* cubic O₆Os₂Rb [Fd-3m, #227]: revTPSS E_f -1.1 eV/atom
* pyrochlore O₇Ti₂Y₂ [Fd-3m, #227]: RPBE C33 316 GPa, C44 84.7 GPa, C66 84.7 GPa; vs measured: C44 97.2 GPa (at room temperature, by resonant ultrasound spectroscopy, on a single crystal)
* orthorhombic Nb₂NiO₆ [Pbcn, #60]: AM05 lattice constant a 13.950 angstrom, unit-cell edge length b 5.656 angstrom, c lattice constant 4.996 angstrom; vs measured: a = 14.032, b = 5.687, c = 5.033 Å (diffraction, on the paper's own axes)
* chalcopyrite As₂GeZn: DFT-LDA lattice constant a 5.596 angstrom, c lattice constant 11.085 angstrom; vs measured: a = 5.672, c = 11.153 Å (chalcopyrite, 298 K)